{"compound": "YZr2Co3", "space_group": "P4/mmm", "method": "DFT-PBEsol", "density [g/cm³]": 7.596, "mean distance to the nearest neighbour [Å]": 2.706, "lattice constant a [Å]": 3.177, "lattice constant c [Å]": 9.705, "mean distance from the Zr site to its 8 nearest neighbours [Å]": 2.691}
{"compound": "black orthorhombic CsPbI3", "system": "+0.75% biaxial strain parallel to (001)", "method": "DFT-r2SCAN", "volume [Å³ per atom]": 47, "observed": "unstrained CsPbI3 (Pnma): volume = 44.39 Å³/atom (293 K, diffraction)"}